{"compound": "cubic SrTiO3", "system": "uniaxial strain ε = -1.5% along [001]", "experiment": "unstrained SrTiO3 (cubic perovskite, Pm-3m): highest zone-centre phonon = 546 cm⁻¹ (earlier experimental reports)", "method": "AM05", "remark": "without LO-TO splitting", "highest zone-center phonon [cm⁻¹]": 560}
{"compound": "1T-TiSe2", "space_group": "P-3m1, no. 164", "system": "under biaxial strain of +2% in the (0001) plane", "method": "LDA", "remark": "without LO-TO splitting", "highest zone-center phonon [cm⁻¹]": 301}
{"compound": "AlN", "system": "2D form", "method": "PBE", "remark": "without LO-TO splitting", "highest zone-center phonon [cm⁻¹]": 863}
{"compound": "TaW2", "space_group": "Fmmm, no. 69", "method": "SevenNet-0 (machine-learned potential)", "remark": "without LO-TO splitting", "highest zone-center phonon [cm⁻¹]": 162}
{"compound": "LaIrGe3", "space_group": "I4mm", "system": "at 2 GPa", "method": "r2SCAN", "remark": "without LO-TO splitting", "highest zone-center phonon [cm⁻¹]": 258}
{"compound": "θ-CuGa2", "system": "under biaxial strain of +4.5% in the (001) plane", "method": "r2SCAN", "remark": "without LO-TO splitting", "highest zone-center phonon [cm⁻¹]": 238}
{"compound": "Fe6Zn2CSe", "space_group": "P4/mmm, no. 123", "method": "MACE-MPA-0 (machine-learned potential)", "remark": "without LO-TO splitting", "highest zone-center phonon [cm⁻¹]": 938}
{"compound": "V2SeS", "space_group": "P-6m2", "method": "PBEsol", "remark": "without LO-TO splitting", "highest zone-center phonon [cm⁻¹]": 355}
{"compound": "WNi", "space_group": "P4/mmm, no. 123", "system": "under biaxial strain of -1.6% in the (001) plane", "method": "LDA", "remark": "without LO-TO splitting", "highest zone-center phonon [cm⁻¹]": 247}
{"compound": "Ruddlesden-Popper Ba2SnO4", "space_group": "I4/mmm", "system": "+3% biaxial strain in the (001) plane", "method": "PBEsol", "remark": "without LO-TO splitting", "highest zone-center phonon [cm⁻¹]": 539}
{"compound": "rock-salt SnP", "space_group": "Fm-3m", "system": "-1.5% uniaxial strain along [001]", "method": "MACE-MPA-0 (machine-learned potential)", "remark": "without LO-TO splitting", "highest zone-center phonon [cm⁻¹]": 159}
{"compound": "ScYO3", "space_group": "R3c", "system": "on the lattice of ScBiO3", "method": "PBEsol", "remark": "without LO-TO splitting", "highest zone-center phonon [cm⁻¹]": 576}
{"compound": "TiAgAl2", "space_group": "P4/mmm, no. 123", "system": "pressurized to 3 GPa", "method": "SevenNet-0 (machine-learned potential)", "remark": "without LO-TO splitting", "highest zone-center phonon [cm⁻¹]": 296}
{"compound": "Co3Pt2Ni3", "space_group": "P4mm, no. 99", "method": "MACE-MPA-0 (machine-learned potential)", "remark": "without LO-TO splitting", "highest zone-center phonon [cm⁻¹]": 221}
{"compound": "Sc4AlN5", "space_group": "R-3m, no. 166", "method": "PBE", "remark": "without LO-TO splitting", "highest zone-center phonon [cm⁻¹]": 676}
{"compound": "LaSc2AlN4", "space_group": "P2/m, no. 10", "method": "PBE", "remark": "without LO-TO splitting", "highest zone-center phonon [cm⁻¹]": 634}
{"compound": "AlNbO4", "space_group": "Pnc2, no. 30", "system": "under biaxial strain of -2.25% in the (100) plane", "method": "PBE", "remark": "without LO-TO splitting", "highest zone-center phonon [cm⁻¹]": 876}
{"compound": "PbSe", "system": "2D form", "method": "r2SCAN", "remark": "without LO-TO splitting", "highest zone-center phonon [cm⁻¹]": 177}
{"compound": "rock-salt SrSe", "space_group": "Fm-3m, no. 225", "experiment": "zone-centre TO phonon = 141 cm⁻¹", "method": "MS2", "remark": "without LO-TO splitting", "highest zone-center phonon [cm⁻¹]": 137}
{"compound": "ScBi2GaO6", "space_group": "R-3, no. 148", "method": "MACE-MPA-0 (machine-learned potential)", "remark": "without LO-TO splitting", "highest zone-center phonon [cm⁻¹]": 625}
{"compound": "TiNbN2", "space_group": "Imma, no. 74", "method": "MACE-MPA-0 (machine-learned potential)", "remark": "without LO-TO splitting", "highest zone-center phonon [cm⁻¹]": 575}
{"compound": "Ca3CSe", "space_group": "Pm-3m, no. 221", "method": "LDA", "remark": "without LO-TO splitting", "highest zone-center phonon [cm⁻¹]": 393}
{"compound": "SiGe", "space_group": "Pmma, no. 51", "experiment": "Si0.5Ge0.5 (diamond-type random alloy, Fd-3m): highest zone-centre phonon = 490 cm⁻¹ (film, 300 K, Raman scattering)", "method": "PBE", "remark": "without LO-TO splitting", "highest zone-center phonon [cm⁻¹]": 467}
{"compound": "Ga4Te3S", "space_group": "Cmmm, no. 65", "method": "PET-OMAD-S (machine-learned potential)", "remark": "without LO-TO splitting", "highest zone-center phonon [cm⁻¹]": 331}
{"compound": "zinc-blende CdTe", "space_group": "F-43m", "system": "+1.5% shear strain between [110] and [001]", "experiment": "unstrained CdTe (F-43m): highest zone-centre phonon = 141 cm⁻¹ (Raman scattering)", "method": "LDA", "remark": "without LO-TO splitting", "highest zone-center phonon [cm⁻¹]": 152}
{"compound": "YGaO3", "space_group": "C2/m, no. 12", "method": "MACE-MPA-0 (machine-learned potential)", "remark": "without LO-TO splitting", "highest zone-center phonon [cm⁻¹]": 677}
{"compound": "Si7C9", "space_group": "Pmm2", "method": "rVV10", "remark": "without LO-TO splitting", "highest zone-center phonon [cm⁻¹]": 1256}
{"compound": "KScHf2O6", "space_group": "P4/mmm, no. 123", "method": "MACE-MPA-0+D3(BJ) (machine-learned potential)", "remark": "without LO-TO splitting", "highest zone-center phonon [cm⁻¹]": 872}
{"compound": "hexagonal ZnTe", "space_group": "P63mc, no. 186", "experiment": "ZnTe (zinc blende, F-43m): highest zone-centre phonon = 177 cm⁻¹ (single crystal, 300 K, off-resonance Raman)", "method": "PW91", "remark": "without LO-TO splitting", "highest zone-center phonon [cm⁻¹]": 188}
{"compound": "CoBi2SnO6", "space_group": "R3, no. 146", "method": "SevenNet-0 (machine-learned potential)", "remark": "without LO-TO splitting", "highest zone-center phonon [cm⁻¹]": 594}
{"compound": "hcp Nb", "method": "PBE", "remark": "without LO-TO splitting", "highest zone-center phonon [cm⁻¹]": 238}
{"compound": "NbMoCo4", "space_group": "F-43m, no. 216", "method": "SevenNet-0 (machine-learned potential)", "remark": "without LO-TO splitting", "highest zone-center phonon [cm⁻¹]": 357}